{"compound": "InScZnO4", "space_group": "#160", "system": "+2% (0001) biaxial strain", "method": "r2SCAN", "E_strained − E_unstrained [meV per atom]": 9.557, "average in-plane stress (tensile positive) [GPa]": 5.988}
{"compound": "MgAsP", "space_group": "#33", "method": "PET-OMAD-S (machine-learned potential)", "formation enthalpy [eV per atom]": -0.3}
{"compound": "FePt3Cu2", "space_group": "#123", "method": "HSE06", "density of electronic states g(E) within roughly 0.2 eV on either side of the Fermi level [states/eV per atom]": 0.152, "spin polarization near the Fermi level [%]": 4.78, "largest atomic spin magnetic moment [Bohr magnetons]": 3.765}
{"compound": "V2Pt2Se5Te3", "space_group": "#156", "method": "rVV10+SOC", "largest atomic spin magnetic moment [Bohr magnetons]": 1.531, "maximum absolute site-resolved orbital moment m_orb [Bohr magnetons]": 0.056}
{"compound": "ScVTa2O8", "space_group": "#3", "method": "LDA", "net spin moment [μB per atom]": 0.2}
{"compound": "MnRhPdGa", "space_group": "#216", "method": "LDA", "net spin moment [μB per atom]": 1.1}
{"compound": "Ta4Mo3", "space_group": "#139", "system": "+2% uniaxial deformation along [100]", "method": "WC", "calculated E_gap [eV]": 0.0}
{"compound": "Mn2Cu9Sb", "space_group": "#123", "method": "PET-OMat-S (machine-learned potential)", "atomic volume [Å³ per atom]": 13}
{"compound": "Mg5PdIn2", "space_group": "#139", "system": "-0.5% (001) biaxial strain", "method": "r2SCAN", "remark": "doubtful", "density of electronic states g(E) within roughly 0.2 eV on either side of the Fermi level [states/eV per atom]": 0.307}
{"compound": "hexagonal Ge2Sb2Te5", "system": "[1-100]–[0001] shear strain: +4.5%", "method": "LDA", "remark": "doubtful: the k-mesh, or the interpolation on it, may be too coarse", "density of electronic states g(E) within roughly 0.2 eV on either side of the Fermi level [states/eV per atom]": 0.118}
{"compound": "wolframite InTaO4", "space_group": "P2/c", "system": "-2% uniaxial strain along [100]", "method": "PET-OMat-S (machine-learned potential)", "E_strained − E_unstrained [meV per atom]": 2.048, "uniaxial stress σ (positive in tension) [GPa]": -2.588}
{"compound": "TiMoPt4", "space_group": "#47", "method": "PBEsol", "atomic volume [Å³ per atom]": 15}
{"compound": "Bi-IV", "space_group": "Cmce", "experimental value": "Bi (Cmce): a = 4.53, c = 4.87 Å (film, 1 layer, 295 K, STM, on the paper's own axes); Bi (rhombohedral, R-3m): density = 9.8 g/cm³ (298 K)", "method": "PBEsol", "cell length a [Å]": 11.34, "cell length b [Å]": 6.660, "cell parameter along the c axis [Å]": 6.535, "ρ_calc [g/cm^3]": 11.25, "mean distance to the closest neighbouring atom [Å]": 3.293, "minimum first-shell coordination distance d_min of Bi [Å]": 3.251}
{"compound": "PbCo2F6", "space_group": "#162", "method": "r2SCAN", "net spin moment [μB per atom]": 0.7}
{"compound": "HfAlGe", "space_group": "#63", "system": "-0.75% (001) biaxial strain", "method": "PBEsol", "density of electronic states g(E) within roughly 0.2 eV on either side of the Fermi level [states/eV per atom]": 0.438, "E_strained − E_unstrained [meV per atom]": 1.115, "average in-plane stress (tensile positive) [GPa]": -1.156}
{"compound": "Fe4CoNi15", "space_group": "#123", "system": "-3% strain along the [110] axis, no transverse cell relaxation", "method": "PBEsol", "net spin moment [μB per atom]": 1.1}
{"compound": "HfZrSi2C4", "space_group": "#156", "system": "+4.5% (0001) biaxial strain", "method": "r2SCAN", "ε⊥ (normal to the (0001) plane) [%]": -2.745}
{"compound": "SrMg2La", "space_group": "#225", "method": "PET-OMat-S (machine-learned potential)", "atomic volume [Å³ per atom]": 34}
{"compound": "NbMoWSSe5", "space_group": "#8", "system": "+3.6% (001) biaxial strain, out-of-plane dimension fixed", "method": "r²SCAN+D3(BJ)", "mean distance to the closest neighbouring atom [Å]": 2.519, "minimum first-shell coordination distance d_min of Se [Å]": 2.555, "maximum distance from Se to its first-shell neighbors [Å]": 2.630}
{"compound": "rock-salt HgSe", "space_group": "Fm-3m", "system": "at 4.5 GPa", "method": "mBEEF", "density of electronic states g(E) within roughly 0.2 eV on either side of the Fermi level [states/eV per atom]": 0.483, "average vF [10⁵ m/s]": 6.927}
{"compound": "NbMoIr2Co4", "space_group": "#65", "method": "r2SCAN", "remark": "doubtful: it includes the strain energy of another functional's geometry", "formation enthalpy [eV per atom]": -0.1}
{"compound": "Pt2HfGe2", "space_group": "#139", "method": "r2SCAN", "ρ_calc [g/cm^3]": 13.68, "mean distance to the closest neighbouring atom [Å]": 2.553, "cell length a [Å]": 4.213, "cell parameter along the c axis [Å]": 9.766, "average nearest-neighbor distance at the 4-coordinate Pt site [Å]": 2.466}
{"compound": "CePt4In", "space_group": "#216", "system": "-2% (001) biaxial strain", "method": "PBEsol", "E_strained − E_unstrained [meV per atom]": 11.91, "average in-plane stress (tensile positive) [GPa]": -5.419}
{"compound": "NbSn4", "space_group": "#121", "system": "at the lattice parameters of VSn4", "method": "PBEsol", "density of electronic states g(E) within roughly 0.4 eV on either side of the Fermi level [states/eV per atom]": 0.631}
{"compound": "PbSi3C2Ge2", "space_group": "#115", "method": "HSE06", "calculated E_gap [eV]": 0.0}
{"compound": "Sr4As2ClBr", "space_group": "#2", "system": "pressure: 1.5 GPa", "method": "PBEsol", "harmonic mean of the directional hole effective masses [m_e]": 0.253}
{"compound": "AgInSeTe", "space_group": "#160", "method": "MACE-MPA-0 (machine-learned potential)", "remark": "without LO-TO splitting", "ω_max(Γ) [cm⁻¹]": 169}
{"compound": "MoCrSb4", "space_group": "Cm", "system": "+1.2% biaxial strain in the (001) plane", "method": "r2SCAN", "density of electronic states g(E) within roughly 0.4 eV on either side of the Fermi level [states/eV per atom]": 0.411, "largest atomic spin magnetic moment [Bohr magnetons]": 3.167, "E_strained − E_unstrained [meV per atom]": 3.134, "average in-plane stress (tensile positive) [GPa]": 1.838}
{"compound": "C6H2F4O2", "space_group": "#14", "system": "pressure: 3 GPa", "method": "DD-RSH-CAM", "calculated direct band gap [eV]": 6.462}
{"compound": "RuBi4I2", "space_group": "#87", "experimental value": "a = 11.839, c = 6.697 Å", "method": "HSE06+D3", "cell length a [Å]": 11.92, "cell parameter along the c axis [Å]": 6.747, "ρ_calc [g/cm^3]": 8.253, "mean distance to the closest neighbouring atom [Å]": 2.907}
{"compound": "Cu2BiScSe4", "space_group": "#38", "method": "r2SCAN", "atomic volume [Å³ per atom]": 25}
{"compound": "BaNi4O8", "space_group": "#166", "method": "SCAN", "remark": "doubtful: it includes the strain energy of another functional's geometry", "formation enthalpy [eV per atom]": -1.5}